Simulation summary

[WC] GeSb2Se2Te2, nanosheet, +2.25% uniaxial strain along the shortest lattice vector, other dimensions fixed (remark: doubtful: the k-points may have missed a band edge, or a crossing of bands): E_vac − E_CBM = 5.35 eV
[GGA-PBE] orthorhombic CO6Si2 (No. 21): volume per atom = 11.8 Å3/atom
[PET-OMAD-S (machine-learned potential)] monoclinic CdMg2S4Zn (No. 6): volume per atom = 22.2 Å3/atom
[GFN1-xTB (tight binding)] hexagonal boron phosphide (BP) (No. 194): volume per atom = 15.7 Å3/atom [measured: BP (F-43m): volume 11.77 Å³/atom (diffraction)]
[GGA-PBE] half-Heusler CoSbZr: crystal density = 7.979 g/cm³, avg. NN distance rNN = 2.639 Å, cell parameter a = 6.094 Å, mean distance between the antimony site and the 4 closest atoms = 2.639 Å [measured: a = 6.074 Å (300 K, powder XRD)]
[PBE+D3(BJ)] monoclinic SSeW (No. 8), biaxial ε∥ = +0.8%, (100) plane: volume per atom = 18.9 Å3/atom
[GGA-PBEsol] cubic cesium hexafluorosilicate (Cs2SiF6) (No. 225): CBM effective mass = 0.50 mₑ
[r2SCAN meta-GGA] LaSbSc2O6 (R32), at 4 GPa: CBM effective mass = 0.45 mₑ